With PBE+U, we obtain for Mn3SnAs4O16 (Pm) a largest spin moment on one atom of 4.590 μB. Calculations on orthorhombic FeP (Pnma, #62) (in the FeAs lattice) with r2SCAN meta-GGA yield a largest spin moment on one atom of 2.045 μB. Measurements on unstrained FeP (MnP-type orthorhombic, helimagnetic, Pnma) find an ordered moment of 0.46 μB (for Fe, neutron diffraction). With DFT (PBE), we obtain for orthorhombic MnNiZn₂Te₄ (Pmm2, #25) (biaxially strained by +2% in the (001) plane, cell otherwise fixed) (remark: doubtful) a largest spin moment on one atom of 4.093 μB, an energy relative to the unstrained cell of 6.017 meV/atom and a mean in-plane stress, positive in tension of 1.673 GPa. Calculations on hexagonal CaFeGa₉ (P6₃/mmc, #194) with DFT (PBE) yield a largest spin moment on one atom of 0.000 μB. Calculations on rhombohedral Mn₃TeO₆ (R3̄, #148) ((0001) biaxial strain, ε = +1%) with DFT (PBE) (remark: not the ground state) yield a largest spin moment on one atom of 4.463 μB, an energy relative to the unstrained cell of 1.269 meV/atom and a mean in-plane stress, positive in tension of 1.814 GPa. With r2SCAN meta-GGA, we obtain for LiNiGaF6 (P-31c) a largest spin moment on one atom of 1.790 μB. Calculations on hexagonal CaMn₂Zn₃ (P6/mmm, #191) with DFT (PBE) yield a largest spin moment on one atom of 3.360 μB. Calculations on Rb2CoTe2O6 (C2/m) with r2SCAN meta-GGA yield a largest spin moment on one atom of 2.710 μB. With DFT-LDA, we obtain for rhombohedral NiClI (R3m, #160) (at 4 gigapascals) a largest spin moment on one atom of 0.716 μB. Calculations on tetragonal Cs₃MnBr₅ (I4/mcm, #140) with TPSS yield a largest spin moment on one atom of 4.290 μB. Calculations on monoclinic NaCrO₂ (C2/m, #12) with DFT (PBEsol) yield a largest spin moment on one atom of 2.311 μB. With PBE+U, we obtain for tetragonal Mn₃FeF₈ (P4̄, #81) a largest spin moment on one atom of 4.700 μB. Calculations on trigonal CsNiW₂O₈ (P3̄m1, #164) with r2SCAN meta-GGA yield a largest spin moment on one atom of 1.990 μB. Calculations on cubic Mn₉Zn₇Sb₈ (Fm3̄m, #225) with DFT (PBE) yield a largest spin moment on one atom of 2.580 μB. Calculations on La2ScTiO6 (P4/mmm) (at 4.5 GPa) with DFT (PBE) (remark: doubtful) yield a largest spin moment on one atom of 0.182 μB. With DFT (PBE), we obtain for rhombohedral KNiP₃O₉ (R3, #146) a largest spin moment on one atom of 1.641 μB.